Relaxed structures from a DFT study of Cr on Mo's site in MoTe2 (P63/mmc)

They can include metastable forms and reference structures, such as a clean host or a free molecule. Learned potentials proposed many of the starting structures, and made any amorphous part.

A periodic cell (CrMo17Te36, charge -2, net moment 2 μB), relaxed in HSE06:
54
Lattice="10.6266 0 0 5.3133 9.2029 0 0 0 14.1809" pbc="T T T"
Te 5.307 0.988 1.685
Te 8.889 7.184 1.693
Te 12.359 7.179 1.702
Te 1.799 0.995 1.798
Te 3.516 4.079 1.818
Te 7.104 4.083 1.809
Te 10.617 4.14 1.782
Te 5.315 7.169 1.799
Te 8.899 1.045 1.87
Mo 3.636 1.968 3.542
Mo 6.932 1.972 3.541
Cr 10.755 2.133 3.542
Mo 5.31 5.113 3.542
Mo 12.369 5.223 3.542
Mo 8.851 5.26 3.542
Mo 7.194 8.091 3.542
Mo 14.054 8.082 3.543
Mo 10.621 8.196 3.542
Te 8.899 1.044 5.214
Te 1.8 0.995 5.287
Te 3.516 4.079 5.266
Te 7.104 4.082 5.272
Te 10.616 4.139 5.301
Te 5.316 7.168 5.287
Te 5.308 0.988 5.398
Te 8.89 7.183 5.391
Te 12.359 7.178 5.382
Te 3.539 2.044 8.857
Te 7.085 2.045 8.857
Te 10.625 2.045 8.857
Te 5.309 5.109 8.853
Te 8.85 5.109 8.858
Te 12.395 5.11 8.856
Te 7.078 8.178 8.857
Te 10.623 8.18 8.864
Te 14.169 8.182 8.855
Mo 1.773 1.023 10.631
Mo 5.316 1.029 10.634
Mo 8.859 1.026 10.632
Mo 3.542 4.092 10.632
Mo 7.082 4.092 10.633
Mo 10.627 4.094 10.633
Mo 5.313 7.156 10.632
Mo 8.852 7.157 10.632
Mo 12.403 7.158 10.631
Te 3.538 2.044 12.409
Te 7.087 2.044 12.409
Te 10.626 2.043 12.408
Te 5.309 5.11 12.411
Te 8.85 5.109 12.408
Te 12.395 5.111 12.408
Te 7.078 8.178 12.407
Te 10.625 8.177 12.401
Te 14.168 8.18 12.407

A periodic cell (CrMo17Te36, charge -1, net moment 3 μB), relaxed in HSE06:
54
Lattice="10.6266 0 0 5.3133 9.2029 0 0 0 14.1809" pbc="T T T"
Te 5.339 0.958 1.671
Te 12.36 7.207 1.673
Te 1.75 1.016 1.835
Te 8.813 0.99 1.79
Te 7.048 4.061 1.781
Te 10.62 4.068 1.834
Te 5.275 7.13 1.777
Te 8.851 7.15 1.765
Te 3.452 4.034 1.863
Mo 3.707 1.871 3.545
Mo 6.987 1.996 3.545
Cr 10.508 1.967 3.545
Mo 5.294 5.096 3.545
Mo 8.79 5.128 3.545
Mo 12.336 5.336 3.546
Mo 7.066 8.101 3.546
Mo 14.091 8.107 3.546
Mo 10.637 8.182 3.546
Te 3.452 4.033 5.228
Te 1.751 1.016 5.256
Te 8.813 0.99 5.302
Te 7.048 4.061 5.309
Te 10.62 4.066 5.256
Te 5.275 7.129 5.315
Te 8.852 7.149 5.326
Te 5.338 0.957 5.42
Te 12.36 7.207 5.419
Te 3.527 2.047 8.863
Te 7.073 2.049 8.867
Te 10.614 2.049 8.866
Te 5.297 5.112 8.865
Te 8.841 5.113 8.863
Te 12.383 5.113 8.864
Te 7.069 8.182 8.863
Te 10.61 8.182 8.871
Te 14.158 8.184 8.866
Mo 1.763 1.027 10.637
Mo 5.303 1.032 10.638
Mo 8.849 1.03 10.637
Mo 3.53 4.095 10.638
Mo 7.075 4.097 10.638
Mo 10.617 4.098 10.638
Mo 5.305 7.162 10.637
Mo 8.841 7.16 10.637
Mo 12.391 7.161 10.637
Te 3.527 2.047 12.411
Te 7.074 2.048 12.409
Te 10.615 2.047 12.409
Te 5.297 5.113 12.41
Te 8.841 5.113 12.413
Te 12.384 5.114 12.412
Te 7.069 8.183 12.412
Te 10.611 8.18 12.404
Te 14.158 8.183 12.408

A periodic cell (CrMo17Te36, charge -1, net moment 1 μB), relaxed in HSE06:
54
Lattice="10.6266 0 0 5.3133 9.2029 0 0 0 14.1809" pbc="T T T"
Te 5.306 0.961 1.691
Te 12.357 7.156 1.726
Te 1.739 1.026 1.833
Te 8.796 0.988 1.804
Te 3.505 4.052 1.82
Te 7.067 4.062 1.788
Te 10.589 4.078 1.802
Te 5.292 7.14 1.78
Te 8.854 7.162 1.751
Mo 3.657 1.937 3.546
Mo 6.963 1.98 3.545
Cr 10.516 2.015 3.546
Mo 5.306 5.097 3.545
Mo 8.805 5.16 3.545
Mo 12.366 5.205 3.546
Mo 7.092 8.119 3.546
Mo 14.098 8.098 3.547
Mo 10.62 8.176 3.546
Te 1.74 1.026 5.26
Te 8.796 0.987 5.288
Te 3.505 4.052 5.271
Te 7.068 4.061 5.302
Te 10.589 4.076 5.288
Te 5.293 7.139 5.313
Te 8.854 7.16 5.341
Te 5.306 0.96 5.401
Te 12.357 7.154 5.366
Te 3.528 2.047 8.864
Te 7.072 2.047 8.865
Te 10.613 2.047 8.865
Te 5.299 5.114 8.864
Te 8.841 5.113 8.863
Te 12.384 5.112 8.863
Te 7.07 8.183 8.862
Te 10.612 8.181 8.869
Te 14.156 8.182 8.864
Mo 1.762 1.027 10.637
Mo 5.302 1.03 10.638
Mo 8.846 1.027 10.637
Mo 3.532 4.095 10.637
Mo 7.074 4.096 10.637
Mo 10.616 4.097 10.638
Mo 5.304 7.163 10.637
Mo 8.841 7.161 10.637
Mo 12.391 7.159 10.637
Te 3.527 2.047 12.411
Te 7.073 2.046 12.41
Te 10.613 2.046 12.409
Te 5.299 5.114 12.411
Te 8.841 5.113 12.412
Te 12.384 5.112 12.411
Te 7.07 8.182 12.411
Te 10.613 8.178 12.405
Te 14.157 8.181 12.41

A periodic cell (CrMo17Te36, charge +1, net moment 3 μB), relaxed in DD-RSH-CAM with forces of up to 0.11 eV/Å left:
54
Lattice="10.6266 0 0 5.3133 9.2029 0 0 0 14.1809" pbc="T T T"
Te 5.335 1 1.734
Te 10.602 4.182 1.735
Te 8.881 7.156 1.701
Te 12.381 7.18 1.728
Te 1.78 0.949 1.802
Te 8.9 1.01 1.802
Te 3.49 4.048 1.793
Te 7.079 4.083 1.756
Te 5.311 7.102 1.754
Mo 3.597 1.964 3.544
Mo 7.046 2.051 3.544
Cr 10.648 2.184 3.544
Mo 5.292 5.069 3.544
Mo 8.807 5.168 3.544
Mo 12.364 5.185 3.544
Mo 7.123 8.029 3.543
Mo 14.155 8.076 3.543
Mo 10.627 8.182 3.544
Te 1.782 0.947 5.286
Te 8.901 1.008 5.286
Te 3.491 4.047 5.294
Te 7.08 4.082 5.331
Te 5.312 7.1 5.333
Te 5.337 0.999 5.354
Te 10.603 4.18 5.353
Te 8.882 7.155 5.386
Te 12.382 7.179 5.359
Te 3.538 2.024 8.86
Te 7.084 2.027 8.861
Te 10.625 2.027 8.864
Te 5.307 5.091 8.866
Te 8.852 5.094 8.864
Te 12.395 5.096 8.862
Te 7.081 8.162 8.864
Te 10.626 8.166 8.868
Te 14.168 8.163 8.862
Mo 1.774 1.007 10.637
Mo 5.315 1.015 10.637
Mo 8.858 1.009 10.637
Mo 3.539 4.072 10.637
Mo 7.086 4.074 10.637
Mo 10.628 4.078 10.637
Mo 5.314 7.144 10.637
Mo 8.855 7.144 10.637
Mo 12.404 7.144 10.637
Te 3.538 2.025 12.414
Te 7.085 2.028 12.413
Te 10.625 2.027 12.411
Te 5.306 5.091 12.409
Te 8.852 5.094 12.409
Te 12.394 5.096 12.412
Te 7.081 8.162 12.412
Te 10.627 8.165 12.406
Te 14.168 8.163 12.412

A periodic cell (CrMo17Te36, charge +1, net moment 1 μB), relaxed in DD-RSH-CAM with forces of up to 0.31 eV/Å left:
54
Lattice="10.6266 0 0 5.3133 9.2029 0 0 0 14.1809" pbc="T T T"
Te 5.334 1.002 1.739
Te 8.873 7.154 1.726
Te 12.39 7.176 1.738
Te 1.783 0.958 1.781
Te 8.875 1.007 1.778
Te 3.506 4.057 1.795
Te 7.078 4.079 1.762
Te 10.604 4.138 1.765
Te 5.308 7.12 1.758
Mo 3.586 1.967 3.544
Mo 7.046 2.043 3.544
Cr 10.635 2.104 3.544
Mo 5.305 5.085 3.544
Mo 8.822 5.159 3.544
Mo 12.363 5.175 3.545
Mo 7.119 8.084 3.544
Mo 14.159 8.11 3.545
Mo 10.635 8.181 3.544
Te 1.785 0.957 5.308
Te 5.336 1 5.349
Te 8.876 1.006 5.31
Te 3.506 4.056 5.294
Te 7.079 4.077 5.327
Te 10.604 4.135 5.323
Te 5.308 7.119 5.33
Te 8.874 7.153 5.362
Te 12.39 7.174 5.351
Te 3.539 2.025 8.86
Te 7.085 2.028 8.861
Te 10.626 2.029 8.863
Te 5.307 5.092 8.865
Te 8.852 5.096 8.864
Te 12.396 5.097 8.862
Te 7.081 8.163 8.863
Te 10.627 8.166 8.869
Te 14.169 8.165 8.862
Mo 1.774 1.009 10.637
Mo 5.316 1.016 10.636
Mo 8.86 1.011 10.637
Mo 3.541 4.074 10.637
Mo 7.086 4.075 10.637
Mo 10.629 4.08 10.636
Mo 5.314 7.145 10.637
Mo 8.855 7.146 10.637
Mo 12.405 7.145 10.637
Te 3.539 2.027 12.414
Te 7.085 2.029 12.412
Te 10.626 2.03 12.41
Te 5.306 5.093 12.409
Te 8.852 5.097 12.408
Te 12.394 5.098 12.411
Te 7.081 8.164 12.412
Te 10.626 8.167 12.404
Te 14.168 8.165 12.412

A periodic cell (CrMo17Te36, net moment 2 μB), relaxed in DD-RSH-CAM with forces of up to 0.12 eV/Å left:
54
Lattice="10.6266 0 0 5.3133 9.2029 0 0 0 14.1809" pbc="T T T"
Te 5.312 1.012 1.745
Te 8.886 7.175 1.692
Te 12.377 7.172 1.726
Te 1.761 0.989 1.808
Te 8.886 1.021 1.818
Te 3.529 4.085 1.78
Te 7.101 4.098 1.764
Te 10.614 4.167 1.752
Te 5.319 7.142 1.761
Mo 3.586 2.031 3.542
Mo 7.03 2.053 3.542
Cr 10.653 2.175 3.543
Mo 5.318 5.101 3.542
Mo 8.829 5.206 3.542
Mo 12.398 5.181 3.542
Mo 7.15 8.058 3.542
Mo 14.136 8.091 3.542
Mo 10.614 8.171 3.542
Te 1.762 0.988 5.276
Te 5.313 1.011 5.339
Te 8.886 1.02 5.266
Te 3.529 4.085 5.304
Te 7.101 4.097 5.32
Te 10.614 4.166 5.333
Te 5.32 7.141 5.323
Te 8.886 7.174 5.391
Te 12.378 7.171 5.358
Te 3.538 2.042 8.854
Te 7.084 2.042 8.856
Te 10.625 2.042 8.856
Te 5.311 5.108 8.859
Te 8.854 5.109 8.858
Te 12.396 5.109 8.856
Te 7.082 8.178 8.857
Te 10.627 8.181 8.862
Te 14.168 8.178 8.856
Mo 1.774 1.025 10.632
Mo 5.316 1.03 10.632
Mo 8.86 1.024 10.632
Mo 3.543 4.089 10.632
Mo 7.088 4.09 10.632
Mo 10.63 4.091 10.632
Mo 5.316 7.159 10.632
Mo 8.857 7.159 10.632
Mo 12.405 7.158 10.632
Te 3.538 2.042 12.41
Te 7.085 2.041 12.409
Te 10.625 2.042 12.408
Te 5.311 5.108 12.405
Te 8.854 5.109 12.406
Te 12.397 5.109 12.407
Te 7.082 8.178 12.407
Te 10.628 8.18 12.402
Te 14.168 8.178 12.408

A periodic cell (CrMo17Te36), relaxed in DD-RSH-CAM with forces of up to 0.22 eV/Å left:
54
Lattice="10.6266 0 0 5.3133 9.2029 0 0 0 14.1809" pbc="T T T"
Te 5.315 1.017 1.742
Te 8.878 7.173 1.726
Te 12.384 7.168 1.741
Te 1.776 0.998 1.782
Te 8.863 1.016 1.788
Te 3.534 4.087 1.785
Te 7.097 4.093 1.774
Te 10.616 4.14 1.761
Te 5.319 7.155 1.774
Mo 3.582 2.019 3.542
Mo 7.038 2.036 3.541
Cr 10.64 2.109 3.542
Mo 5.319 5.111 3.542
Mo 8.844 5.189 3.542
Mo 12.391 5.166 3.542
Mo 7.142 8.122 3.542
Mo 14.131 8.128 3.543
Mo 10.624 8.184 3.542
Te 1.778 0.997 5.303
Te 5.316 1.016 5.341
Te 8.863 1.016 5.296
Te 3.534 4.086 5.299
Te 7.098 4.092 5.309
Te 10.615 4.137 5.322
Te 5.32 7.154 5.311
Te 12.384 7.167 5.343
Te 8.879 7.172 5.358
Te 3.539 2.043 8.854
Te 7.085 2.043 8.855
Te 10.626 2.044 8.856
Te 5.311 5.109 8.858
Te 8.854 5.111 8.858
Te 12.397 5.111 8.856
Te 7.082 8.18 8.857
Te 10.627 8.181 8.863
Te 14.169 8.18 8.855
Mo 1.774 1.025 10.632
Mo 5.316 1.031 10.632
Mo 8.859 1.025 10.632
Mo 3.544 4.09 10.632
Mo 7.088 4.09 10.632
Mo 10.63 4.093 10.632
Mo 5.316 7.16 10.632
Mo 8.856 7.16 10.632
Mo 12.405 7.159 10.632
Te 3.539 2.043 12.41
Te 7.085 2.043 12.41
Te 10.626 2.044 12.408
Te 5.311 5.109 12.406
Te 8.854 5.11 12.406
Te 12.397 5.11 12.408
Te 7.082 8.179 12.408
Te 10.627 8.181 12.402
Te 14.169 8.179 12.408

A periodic cell (CrMo17Te36, charge -1, net moment 1 μB), relaxed in DD-RSH-CAM:
54
Lattice="10.6266 0 0 5.3133 9.2029 0 0 0 14.1809" pbc="T T T"
Te 5.284 0.961 1.697
Te 8.855 7.157 1.714
Te 12.357 7.154 1.734
Te 1.795 0.96 1.77
Te 8.83 1.025 1.827
Te 3.491 4.05 1.814
Te 7.057 4.065 1.792
Te 10.572 4.11 1.781
Te 5.292 7.144 1.78
Mo 3.596 1.935 3.546
Mo 6.923 1.98 3.546
Cr 10.696 2.039 3.545
Mo 5.282 5.099 3.545
Mo 8.786 5.221 3.545
Mo 12.351 5.173 3.546
Mo 7.127 8.096 3.546
Mo 14.1 8.102 3.547
Mo 10.601 8.161 3.546
Te 1.795 0.959 5.322
Te 8.831 1.024 5.266
Te 3.491 4.05 5.277
Te 7.058 4.065 5.299
Te 10.572 4.107 5.309
Te 5.293 7.143 5.312
Te 5.283 0.959 5.396
Te 8.854 7.156 5.378
Te 12.357 7.151 5.358
Te 3.525 2.046 8.861
Te 7.068 2.047 8.86
Te 10.609 2.046 8.86
Te 5.294 5.113 8.859
Te 8.837 5.111 8.861
Te 12.381 5.112 8.858
Te 7.066 8.18 8.861
Te 10.611 8.181 8.865
Te 14.152 8.183 8.857
Mo 1.758 1.026 10.637
Mo 5.3 1.03 10.639
Mo 8.843 1.027 10.637
Mo 3.527 4.095 10.638
Mo 7.069 4.095 10.637
Mo 10.614 4.095 10.637
Mo 5.298 7.162 10.637
Mo 8.84 7.16 10.637
Mo 12.388 7.16 10.637
Te 3.523 2.045 12.415
Te 7.07 2.046 12.415
Te 10.61 2.045 12.414
Te 5.294 5.113 12.416
Te 8.837 5.111 12.414
Te 12.381 5.112 12.416
Te 7.066 8.18 12.413
Te 10.611 8.178 12.409
Te 14.152 8.182 12.415

A periodic cell (CrMo17Te36, charge -2, net moment 2 μB), relaxed in DD-RSH-CAM:
54
Lattice="10.6266 0 0 5.3133 9.2029 0 0 0 14.1809" pbc="T T T"
Te 5.318 0.983 1.676
Te 8.898 7.188 1.687
Te 12.363 7.186 1.682
Te 1.816 0.98 1.769
Te 8.883 1.039 1.85
Te 3.502 4.069 1.835
Te 7.099 4.086 1.8
Te 10.608 4.158 1.768
Te 5.317 7.171 1.801
Mo 3.642 1.934 3.542
Mo 6.933 1.978 3.54
Cr 10.757 2.122 3.542
Mo 5.316 5.112 3.542
Mo 8.841 5.267 3.541
Mo 12.349 5.255 3.541
Mo 7.205 8.095 3.542
Mo 14.042 8.082 3.543
Mo 10.641 8.195 3.542
Te 8.883 1.038 5.234
Te 3.502 4.07 5.249
Te 1.818 0.979 5.315
Te 7.1 4.085 5.281
Te 10.608 4.157 5.315
Te 5.317 7.17 5.285
Te 5.319 0.983 5.406
Te 8.899 7.187 5.397
Te 12.363 7.186 5.402
Te 5.308 5.109 8.847
Te 3.539 2.044 8.853
Te 7.085 2.045 8.854
Te 10.625 2.045 8.852
Te 8.85 5.109 8.854
Te 12.395 5.11 8.852
Te 7.078 8.177 8.853
Te 10.623 8.181 8.859
Te 14.169 8.182 8.852
Mo 1.772 1.023 10.631
Mo 5.316 1.028 10.634
Mo 8.859 1.027 10.632
Mo 3.543 4.093 10.632
Mo 7.08 4.093 10.633
Mo 10.627 4.093 10.633
Mo 5.313 7.155 10.632
Mo 8.853 7.158 10.632
Mo 12.401 7.159 10.631
Te 3.538 2.044 12.412
Te 7.087 2.044 12.413
Te 10.626 2.043 12.412
Te 5.308 5.109 12.417
Te 8.849 5.109 12.411
Te 12.395 5.111 12.412
Te 7.078 8.178 12.41
Te 10.624 8.177 12.406
Te 14.169 8.18 12.41

A periodic cell (CrMo17Te36, charge +1, net moment 1 μB), relaxed in DD-RSH-CAM:
54
Lattice="10.6266 0 0 5.3133 9.2029 0 0 0 14.1809" pbc="T T T"
Te 1.787 0.972 1.827
Te 5.307 0.996 1.804
Te 8.843 0.999 1.83
Te 3.519 4.066 1.841
Te 7.077 4.076 1.825
Te 10.605 4.117 1.822
Te 5.306 7.137 1.825
Te 12.38 7.149 1.8
Te 8.867 7.153 1.779
Mo 3.571 2.005 3.611
Mo 7.03 2.029 3.601
Cr 10.632 2.042 3.588
Mo 5.299 5.091 3.602
Mo 12.383 5.143 3.611
Mo 8.825 5.163 3.6
Mo 7.121 8.101 3.599
Mo 14.135 8.117 3.603
Mo 10.618 8.163 3.6
Te 1.778 0.978 5.358
Te 5.314 0.994 5.388
Te 8.854 1.007 5.351
Te 3.523 4.07 5.362
Te 7.083 4.076 5.367
Te 10.606 4.105 5.362
Te 5.31 7.144 5.369
Te 8.867 7.152 5.414
Te 12.38 7.156 5.394
Te 3.538 2.027 8.812
Te 7.082 2.029 8.812
Te 10.624 2.03 8.817
Te 5.308 5.097 8.815
Te 8.854 5.097 8.813
Te 12.393 5.098 8.811
Te 7.082 8.167 8.814
Te 10.626 8.168 8.819
Te 14.166 8.165 8.812
Mo 1.774 1.012 10.583
Mo 5.317 1.016 10.582
Mo 8.858 1.01 10.581
Mo 3.543 4.078 10.578
Mo 7.087 4.078 10.579
Mo 10.629 4.082 10.582
Mo 5.316 7.149 10.58
Mo 8.857 7.146 10.58
Mo 12.402 7.146 10.581
Te 3.541 2.031 12.361
Te 7.084 2.03 12.361
Te 10.625 2.03 12.36
Te 5.311 5.097 12.357
Te 8.853 5.098 12.36
Te 12.397 5.097 12.361
Te 7.083 8.164 12.361
Te 10.626 8.166 12.357
Te 14.168 8.165 12.361

A periodic cell (CrMo17Te36), relaxed in DD-RSH-CAM:
54
Lattice="10.6266 0 0 5.3133 9.2029 0 0 0 14.1809" pbc="T T T"
Te 12.389 7.146 1.748
Te 1.724 1.036 1.829
Te 5.311 1.001 1.758
Te 8.896 1.032 1.815
Te 10.629 4.027 1.83
Te 3.547 4.08 1.764
Te 7.084 4.077 1.762
Te 5.311 7.143 1.764
Te 8.857 7.145 1.768
Mo 3.562 2.044 3.545
Mo 7.054 2.047 3.546
Cr 10.607 2.02 3.545
Mo 5.315 5.096 3.545
Mo 8.835 5.103 3.546
Mo 12.422 5.117 3.545
Mo 7.082 8.146 3.544
Mo 14.158 8.128 3.545
Mo 10.631 8.161 3.545
Te 1.724 1.035 5.261
Te 5.311 1 5.333
Te 8.897 1.03 5.275
Te 10.629 4.027 5.261
Te 3.547 4.08 5.327
Te 7.084 4.077 5.33
Te 5.312 7.143 5.325
Te 8.857 7.145 5.323
Te 12.39 7.146 5.341
Te 3.539 2.03 8.86
Te 7.083 2.03 8.859
Te 10.624 2.03 8.862
Te 5.311 5.098 8.864
Te 8.854 5.098 8.86
Te 12.395 5.097 8.86
Te 7.082 8.167 8.86
Te 10.626 8.167 8.863
Te 14.167 8.167 8.859
Mo 1.773 1.012 10.636
Mo 5.315 1.015 10.636
Mo 8.857 1.011 10.636
Mo 3.542 4.077 10.636
Mo 7.089 4.078 10.636
Mo 10.629 4.08 10.636
Mo 5.315 7.15 10.636
Mo 8.857 7.146 10.636
Mo 12.403 7.146 10.636
Te 3.539 2.029 12.412
Te 7.083 2.029 12.412
Te 10.624 2.03 12.41
Te 5.312 5.097 12.408
Te 8.855 5.097 12.412
Te 12.396 5.096 12.411
Te 7.083 8.166 12.412
Te 10.626 8.165 12.409
Te 14.168 8.166 12.412

A periodic cell (CrMo17Te36), relaxed in DD-RSH-CAM:
54
Lattice="10.6266 0 0 5.3133 9.2029 0 0 0 14.1809" pbc="T T T"
Te 5.313 0.993 1.746
Te 8.873 7.156 1.729
Te 12.382 7.154 1.741
Te 1.786 0.982 1.778
Te 8.851 1.004 1.789
Te 3.53 4.071 1.786
Te 7.088 4.076 1.776
Te 10.613 4.112 1.775
Te 5.313 7.146 1.778
Mo 3.584 2.004 3.545
Mo 7.03 2.021 3.545
Cr 10.639 2.042 3.545
Mo 5.311 5.094 3.545
Mo 8.831 5.166 3.545
Mo 12.397 5.153 3.545
Mo 7.131 8.11 3.545
Mo 14.128 8.119 3.546
Mo 10.624 8.162 3.545
Te 1.788 0.981 5.314
Te 5.314 0.992 5.344
Te 8.851 1.004 5.301
Te 3.531 4.07 5.304
Te 7.088 4.075 5.314
Te 10.613 4.109 5.314
Te 5.314 7.145 5.313
Te 8.874 7.154 5.362
Te 12.383 7.152 5.35
Te 3.539 2.03 8.859
Te 7.083 2.029 8.86
Te 10.624 2.03 8.862
Te 5.31 5.097 8.863
Te 8.853 5.097 8.86
Te 12.395 5.097 8.859
Te 7.081 8.165 8.86
Te 10.625 8.166 8.865
Te 14.167 8.166 8.859
Mo 1.774 1.011 10.636
Mo 5.315 1.015 10.636
Mo 8.856 1.011 10.636
Mo 3.542 4.077 10.636
Mo 7.088 4.077 10.636
Mo 10.629 4.08 10.636
Mo 5.315 7.148 10.636
Mo 8.855 7.145 10.636
Mo 12.403 7.145 10.636
Te 3.539 2.03 12.412
Te 7.083 2.029 12.412
Te 10.624 2.03 12.409
Te 5.311 5.097 12.409
Te 8.853 5.097 12.411
Te 12.395 5.097 12.412
Te 7.082 8.165 12.412
Te 10.625 8.165 12.407
Te 14.167 8.165 12.412

A periodic cell (CrMo17Te36, charge -2, net moment 2 μB), relaxed in DD-RSH-CAM:
54
Lattice="10.6266 0 0 5.3133 9.2029 0 0 0 14.1809" pbc="T T T"
Te 5.305 0.979 1.648
Te 8.886 7.223 1.665
Te 12.367 7.198 1.689
Te 1.819 0.977 1.756
Te 8.861 1.025 1.831
Te 3.502 4.074 1.825
Te 7.134 4.073 1.845
Te 10.607 4.139 1.803
Te 5.309 7.159 1.787
Mo 3.671 1.936 3.542
Mo 6.912 1.915 3.541
Cr 10.752 2.037 3.541
Mo 5.303 5.12 3.542
Mo 8.882 5.348 3.542
Mo 12.372 5.274 3.542
Mo 7.177 8.091 3.542
Mo 14.068 8.092 3.544
Mo 10.619 8.207 3.542
Te 7.135 4.072 5.237
Te 1.82 0.977 5.328
Te 8.862 1.025 5.253
Te 3.501 4.075 5.258
Te 10.607 4.138 5.28
Te 5.31 7.158 5.3
Te 5.305 0.979 5.435
Te 8.886 7.222 5.419
Te 12.367 7.197 5.396
Te 5.31 5.109 8.848
Te 3.537 2.047 8.854
Te 7.085 2.047 8.853
Te 10.624 2.047 8.853
Te 8.852 5.111 8.853
Te 12.394 5.111 8.85
Te 7.077 8.179 8.853
Te 10.624 8.182 8.861
Te 14.169 8.182 8.851
Mo 1.772 1.025 10.631
Mo 5.316 1.032 10.633
Mo 8.858 1.026 10.632
Mo 3.542 4.095 10.632
Mo 7.084 4.094 10.633
Mo 10.627 4.097 10.633
Mo 5.313 7.157 10.632
Mo 8.852 7.16 10.632
Mo 12.403 7.158 10.631
Te 3.537 2.047 12.411
Te 7.087 2.046 12.413
Te 10.625 2.046 12.411
Te 5.31 5.109 12.415
Te 8.851 5.111 12.413
Te 12.395 5.112 12.413
Te 7.077 8.179 12.409
Te 10.626 8.179 12.403
Te 14.168 8.181 12.411

A periodic cell (CrMo17Te36, charge -1, net moment 1 μB), relaxed in DD-RSH-CAM with forces of up to 0.12 eV/Å left:
54
Lattice="10.6266 0 0 5.3133 9.2029 0 0 0 14.1809" pbc="T T T"
Te 5.334 0.957 1.665
Te 12.357 7.204 1.666
Te 1.764 1.007 1.811
Te 8.808 0.987 1.78
Te 7.049 4.059 1.777
Te 10.619 4.086 1.81
Te 5.273 7.132 1.773
Te 8.852 7.152 1.756
Te 3.454 4.035 1.857
Mo 3.7 1.872 3.545
Mo 6.98 1.992 3.545
Cr 10.526 1.979 3.545
Mo 5.296 5.097 3.545
Mo 8.79 5.133 3.545
Mo 12.334 5.33 3.546
Mo 7.07 8.099 3.546
Mo 14.085 8.103 3.546
Mo 10.636 8.181 3.545
Te 3.454 4.034 5.234
Te 1.766 1.006 5.28
Te 8.808 0.987 5.312
Te 7.05 4.059 5.312
Te 10.619 4.084 5.28
Te 5.273 7.131 5.319
Te 8.853 7.149 5.335
Te 5.334 0.956 5.426
Te 12.357 7.204 5.425
Te 3.527 2.047 8.859
Te 7.073 2.049 8.863
Te 10.614 2.049 8.861
Te 5.297 5.112 8.861
Te 8.841 5.112 8.859
Te 12.383 5.112 8.859
Te 7.069 8.182 8.858
Te 10.61 8.181 8.868
Te 14.158 8.184 8.861
Mo 1.763 1.027 10.636
Mo 5.303 1.032 10.638
Mo 8.849 1.03 10.637
Mo 3.53 4.095 10.637
Mo 7.074 4.097 10.638
Mo 10.616 4.098 10.639
Mo 5.305 7.162 10.637
Mo 8.84 7.16 10.637
Mo 12.391 7.161 10.637
Te 3.526 2.047 12.416
Te 7.074 2.048 12.414
Te 10.615 2.047 12.414
Te 5.296 5.113 12.415
Te 8.841 5.113 12.417
Te 12.383 5.113 12.416
Te 7.068 8.182 12.416
Te 10.61 8.179 12.407
Te 14.158 8.183 12.412
